First-principles data

| crystal | space group | case | functional | remark | highest optical phonon frequency at Γ [cm⁻¹] | observed |
|---|---|---|---|---|---|---|
| ZrTi2N3 | #139 | - | PET-MAD-S 1.6 (machine-learned potential) | without LO-TO splitting | 565 | - |
| GeSi2O6 | #5 | uniaxial strain ∥ [100]: +1% | PET-OMat-S (machine-learned potential) | without LO-TO splitting | 1094 | - |
| PbSi5C3Ge3 | #156 | - | GFN1-xTB (tight binding) | without LO-TO splitting | 761 | - |
| ScAuZn | #63 | - | PET-OMat-S (machine-learned potential) | without LO-TO splitting | 204 | - |
| B2 RuSi | - | - | DFT-PBE | without LO-TO splitting | 217 | - |
| RuFe6 | #12 | - | PET-OMat-S (machine-learned potential) | without LO-TO splitting | 288 | - |
| 1T-PtSe2 | - | pressurized to 0.5 GPa | PBE+D3(BJ) | without LO-TO splitting | 217 | - |
| cubic perovskite MgTiO3 | - | - | MACE-MPA-0+D3(BJ) (machine-learned potential) | without LO-TO splitting | 643 | MgTiO3 (R-3): highest zone-centre phonon 714 cm⁻¹ (powder, 293 K, Raman spectroscopy) |
| wurtzite InN | #186 | - | TPSS | without LO-TO splitting | 550 | InN (F-43m): highest zone-centre phonon 457 cm⁻¹ (film, Raman scattering) |
| TaNbHf3Mn | #160 | - | MACE-MPA-0 (machine-learned potential) | without LO-TO splitting | 262 | - |
| WMoSe4 | - | sheet | GFN1-xTB (tight binding) | without LO-TO splitting | 309 | - |
| Ga2TeSe | #187 | - | PET-OMAD-S+D3(BJ) (machine-learned potential) | without LO-TO splitting | 298 | - |
| CaF2-type PtGa2 | - | - | RPBE | without LO-TO splitting | 155 | - |
| SnSiGe2 | #25 | pressurized to 2 GPa | GFN1-xTB (tight binding) | without LO-TO splitting | 355 | - |
| TlAgNiF4 | #107 | - | PET-OMat-S (machine-learned potential) | without LO-TO splitting | 418 | - |
| GeSi7 | #215 | -1.5% (001) biaxial strain | PET-OMat-S (machine-learned potential) | without LO-TO splitting | 505 | - |